{"compound": "beta-TaON", "space_group": "P21/c", "method": "HSE06 hybrid DFT", "theoretical band gap Eg [eV]": 3.08, "expt.": "band gap 2.5 eV"}
{"compound": "Fe3Ir8", "space_group": "No. 12", "method": "r2SCAN meta-GGA", "theoretical band gap Eg [eV]": 0.00}
{"compound": "Ge2SeS", "space_group": "No. 11", "method": "DD-r2SCANH with spin-orbit coupling", "theoretical band gap Eg [eV]": 1.13, "expt.": "Ge2SeS (alloy, Pnma): band gap 1.28 eV (optical absorption)"}
{"compound": "CuIn3As2Se2", "space_group": "No. 115", "method": "r2SCAN+rVV10", "theoretical band gap Eg [eV]": 0.00}
{"compound": "CaGe3Se4", "space_group": "No. 6", "method": "HSE06 hybrid DFT", "theoretical band gap Eg [eV]": 0.92}
{"compound": "CaPt2Ge2", "space_group": "No. 129", "method": "r2SCAN meta-GGA", "theoretical band gap Eg [eV]": 0.00}
{"compound": "La2GaN3", "space_group": "C2/c", "method": "r2SCAN meta-GGA", "theoretical band gap Eg [eV]": 2.08}
{"compound": "LiCuO", "space_group": "No. 139", "method": "HSE06 hybrid DFT", "theoretical band gap Eg [eV]": 2.43}
{"compound": "Cu3VSe4", "space_group": "P-43m", "method": "an optimally tuned hybrid with spin-orbit coupling", "theoretical band gap Eg [eV]": 1.80}
{"compound": "NaAlSe2", "space_group": "I4/mcm", "method": "HSE06 hybrid DFT", "theoretical band gap Eg [eV]": 3.21}
{"compound": "Ba2YGaTe5", "space_group": "No. 36", "method": "HSE06 hybrid DFT", "theoretical band gap Eg [eV]": 1.15, "expt.": "band gap 1.08 eV (powder, diffuse reflectance)"}
{"compound": "Ag2TiO3", "space_group": "C2/c", "method": "HSE06 hybrid DFT", "theoretical band gap Eg [eV]": 2.64}
{"compound": "W2SbAs3O12", "space_group": "No. 6", "method": "HSE06 hybrid DFT", "theoretical band gap Eg [eV]": 3.36}
{"compound": "Ba2NF", "space_group": "No. 166", "method": "G0W0 with spin-orbit coupling", "theoretical band gap Eg [eV]": 2.18}
{"compound": "AgZn3GaS5", "space_group": "No. 1", "method": "HSE06 hybrid DFT", "theoretical band gap Eg [eV]": 2.86}
{"compound": "AgIn3P2Te2", "space_group": "P-4m2", "method": "G0W0 with spin-orbit coupling", "theoretical band gap Eg [eV]": 0.52}
{"compound": "BiScTe3", "space_group": "No. 160", "method": "HSE06 hybrid DFT", "theoretical band gap Eg [eV]": 1.51}
{"compound": "ZnInAsTe", "space_group": "I212121", "method": "HSE06 hybrid DFT", "theoretical band gap Eg [eV]": 1.10}
{"compound": "KTaO(P2O7)", "space_group": "No. 14", "method": "G0W0 with spin-orbit coupling", "theoretical band gap Eg [eV]": 7.52}
{"compound": "calcium hexafluoroplatinate(IV)", "space_group": "No. 148", "method": "optB86b-vdW", "theoretical band gap Eg [eV]": 2.60}
{"compound": "K4NaNb5O15", "space_group": "No. 6", "method": "r2SCANh", "theoretical band gap Eg [eV]": 3.26}
{"compound": "Li2CdGeO4", "space_group": "No. 31", "method": "HSE06 hybrid DFT", "theoretical band gap Eg [eV]": 4.17}
{"compound": "wurtzite zinc monosulfide", "method": "HSE06 hybrid DFT", "theoretical band gap Eg [eV]": 3.50, "expt.": "band gap 3.91 eV (2H, 2 K, gap at Gamma)"}
{"compound": "Mg2Ga2Se2S3", "space_group": "No. 164", "method": "G0W0 with spin-orbit coupling", "theoretical band gap Eg [eV]": 3.01}
{"compound": "KTlBr4", "space_group": "No. 52", "method": "HSE06+D3", "theoretical band gap Eg [eV]": 2.93}
{"compound": "germanium disulphide", "space_group": "No. 205", "method": "HSE06 hybrid DFT", "theoretical band gap Eg [eV]": 0.00, "expt.": "GeS2 (amorphous): optical gap 3.07 eV (298 K, Tauc gap)"}
{"compound": "HfTeO5", "space_group": "No. 15", "method": "HSE06 hybrid DFT", "theoretical band gap Eg [eV]": 4.04}
{"compound": "Cd3BeSe4", "space_group": "No. 215", "method": "TASK", "theoretical band gap Eg [eV]": 2.56}
{"compound": "Na3CuO2", "space_group": "No. 136", "method": "TASK", "theoretical band gap Eg [eV]": 2.66}
{"compound": "potassium magnesium hydride", "space_group": "No. 221", "method": "r2SCAN meta-GGA", "theoretical band gap Eg [eV]": 3.20}
{"compound": "Zn3V2O8", "space_group": "Cmce", "method": "r2SCANh", "theoretical band gap Eg [eV]": 4.05, "expt.": "band gap 2.96 eV (powder, UV-vis absorption edge with integrating sphere)"}
{"compound": "Tm2Cr2C3", "space_group": "No. 12", "method": "r2SCAN meta-GGA", "remark": "4f levels left out", "theoretical band gap Eg [eV]": 0.00}